DFT results

FeMnNiPt in Pmmm, #47, biaxial ε<sub>∥</sub> = +1%, (001) plane by PBE -> magnetic moment per atom 0.00 μ_B/atom
gamma-Fe by PBEsol (remark: not the ground state) -> magnetic moment per atom 0.00 μ_B/atom [experiment: Fe (fcc, Fm-3m): saturation moment per atom 2.5 μB (film, metastable fcc, epitaxial, high-spin, lattice constant 3.65 A)]
CrFeO3 in R3c by vdW-DF-cx -> magnetic moment per atom 0.00 μ_B/atom
IrK<sub>2</sub>MoO<sub>6</sub> in P4/mmm, #123 by PBE -> magnetic moment per atom 0.07 μ_B/atom
rock salt OV in Fm-3m, #225 by PBEsol -> magnetic moment per atom 0.00 μ_B/atom
Mn2STe in R3m, +2.25% shear strain between [0001] and [11-20] by PBE -> magnetic moment per atom 2.42 μ_B/atom
CGd<sub>3</sub>Sb in Pm-3m, #221 by PBE -> magnetic moment per atom 4.29 μ_B/atom
spinel Cr<sub>2</sub>S<sub>4</sub>Zn in Fd-3m, #227, ferromagnetically ordered by PBE+U -> magnetic moment per atom 0.86 μ_B/atom [experiment: Cr2S4Zn (Fd-3m): saturation moment per atom 0.8571 μB (single crystal, in a saturating field, 1.5 K, pulsed-field magnetisation)]
Cl<sub>6</sub>IrNi in C2, #5 by LDA -> magnetic moment per atom 0.13 μ_B/atom
Ba<sub>2</sub>NdO<sub>6</sub>Sb in R-3, #148, ε_[0001] = -1.2%, uniaxial by PBEsol -> magnetic moment per atom 0.30 μ_B/atom
TiVO4 in Cmmm, +1.6% biaxial strain in the (100) plane, other dimensions held by PBE -> magnetic moment per atom 0.17 μ_B/atom
Mn3Ni3Sn2 in Pm, +2.4% uniaxial strain along [100] by r2SCAN -> magnetic moment per atom 0.61 μ_B/atom [experiment: unstrained Ni1.5Mn1.5Sn (alloy, Fm-3m): saturation moment per atom 1 μB (3 K, SQUID M(H) extrapolated from 7 T to zero field)]
MnS<sub>2</sub>Zn in Cm, #8, under biaxial strain of +2% in the (010) plane, other dimensions fixed by HSE06 -> magnetic moment per atom 0.00 μ_B/atom
MnS<sub>2</sub> in Pa-3, #205 by revPBE -> magnetic moment per atom 0.34 μ_B/atom
La2CoNi7Zn2 in P-6m2, +3% biaxial strain in the (0001) plane by PBE -> magnetic moment per atom 0.18 μ_B/atom
FePtNi6 in Pmm2, +2% biaxial strain in the (010) plane by SCAN -> magnetic moment per atom 0.98 μ_B/atom
WMn3O8 in C2/m, on the lattice of CrMn3O8 by PBE -> magnetic moment per atom 0.26 μ_B/atom
CoPd in Cmmm, #65, ε_[001] = -1%, uniaxial by PBEsol -> magnetic moment per atom 1.08 μ_B/atom [experiment: unstrained CoPd (alloy, Fm-3m): saturation moment per atom 1.165 μB (magnetic induction)]
rhombohedral BiFeO<sub>3</sub> in R3c, #161, ε_[0001] = +2%, uniaxial by HSE03 (remark: not the ground state) -> magnetic moment per atom 1.00 μ_B/atom [experiment: BiFeO3 (perovskite): saturation moment per atom 0.01 μB (in a saturating field, 5 K, weak ferromagnetism of canted antiferromagnet, epitaxial film, SQUID magnetometry)]
CoIr<sub>3</sub> in Cmmm, #65, biaxial ε<sub>∥</sub> = +1.5%, (001) plane by PBEsol -> magnetic moment per atom 0.00 μ_B/atom
MnFeCo3Ni3 in R-3m, -0.8% biaxial strain in the (0001) plane by PBE -> magnetic moment per atom 1.37 μ_B/atom
Co<sub>2</sub>Fe<sub>3</sub>MnNi<sub>2</sub> in Fmmm, #69, biaxial ε<sub>∥</sub> = +1%, (001) plane by LDA -> magnetic moment per atom 2.01 μ_B/atom
NbCrN2 in P4/mmm, -1.5% uniaxial strain along [100] by r2SCAN -> magnetic moment per atom 0.63 μ_B/atom
Mn2SSe in P-6m2, at 4 GPa by PBE+D2 -> magnetic moment per atom 1.05 μ_B/atom
Ruddlesden–Popper O<sub>7</sub>Sr<sub>3</sub>V<sub>2</sub> by r2SCAN -> magnetic moment per atom 0.00 μ_B/atom
MnNi<sub>3</sub> in Pm-3m, #221, in the Be<sub>3</sub>Mn lattice by LDA -> magnetic moment per atom 0.79 μ_B/atom [experiment: unstrained MnNi3 (phase not stated): saturation moment per atom 1.02 μB]
Co<sub>7</sub>Cu in C2/m, #12 by WC -> magnetic moment per atom 1.41 μ_B/atom
FeTe, nanosheet by r2SCAN -> magnetic moment per atom 1.28 μ_B/atom
MnPdTe<sub>2</sub> in P-3m1, #164, ε_[0001] = -1.5%, uniaxial by LDA -> magnetic moment per atom 0.87 μ_B/atom
B2 CoFe in Pm-3m by PBE -> magnetic moment per atom 2.27 μ_B/atom [experiment: saturation moment per atom 2.35 μB (CuZn type, 0 K, ordered state)]
Fe4BiP in P4mm by SCAN -> magnetic moment per atom 0.00 μ_B/atom
As<sub>5</sub>Nb<sub>4</sub>V<sub>2</sub> in Ibam, #72 by PBE -> magnetic moment per atom 0.00 μ_B/atom